Calculated properties

Crystal; Symmetry; Method; Result; measured
V6RuSi; No. 200; r2SCAN meta-GGA; "rigidity modulus 99.1 GPa; Young's modulus 259 GPa"; -
Nb2Tc; No. 139; r2SCAN meta-GGA; net magnetic moment μ 0.00 μB/atom; -
CaYHfB6; No. 183; r2SCAN meta-GGA; "ρ 6.05 g/cm3; signed distance to the hull of all other phases (positive above) 84 meV/atom; cohesive energy (E_coh) 6.16 eV/atom; density of states at the Fermi level 0.23 per eV per atom"; -
SiPN; No. 62; HSEsol; "calculated smallest valence-to-conduction band separation at the same k-point 3.12 eV; ρ 2.93 g/cm3; signed distance to the hull of all other phases (positive above) 138 meV/atom"; -
RbFe2F6; No. 62; HSE06 hybrid DFT; calculated E_gap 0.00 eV; -
Cs2RbCl3; No. 71; r2SCAN+rVV10; V/N 39.3 Å³/atom; -
K2Ti5O8N2; No. 12; r2SCAN+rVV10; formation energy -2.81 eV/atom; -
GdCoNi3B; No. 65; r2SCAN meta-GGA; V/N 12.3 Å³/atom; -
Li2AgAsSe4; No. 31; HSE06 hybrid DFT; calculated E_gap 2.01 eV; -
ReOs3B2; No. 156; r2SCAN meta-GGA; V/N 11.7 Å³/atom; -
CeMg2Si2; No. 123; DFT (PBE); V/N 20.8 Å³/atom; volume 20.83 Å³/atom (diffraction)
CuNi2F6; P42/mnm; r2SCAN meta-GGA; calculated E_gap 0.79 eV; -
Ca3Zn5Ge; No. 46; DFT (PBEsol); V/N 20.0 Å³/atom; -
Cs4IBr3; No. 229; rev-vdW-DF2; "ρ 4.53 g/cm3; signed distance to the hull of all other phases (positive above) -10 meV/atom"; -
AgMgScS3; Imm2; r2SCAN+rVV10; "ρ 4.07 g/cm3; signed distance to the hull of all other phases (positive above) 38 meV/atom; cohesive energy (E_coh) 4.56 eV/atom"; -
LiCuRuF6; No. 5; r2SCAN+rVV10; "ρ 4.86 g/cm3; signed distance to the hull of all other phases (positive above) 27 meV/atom; cohesive energy (E_coh) 4.14 eV/atom"; -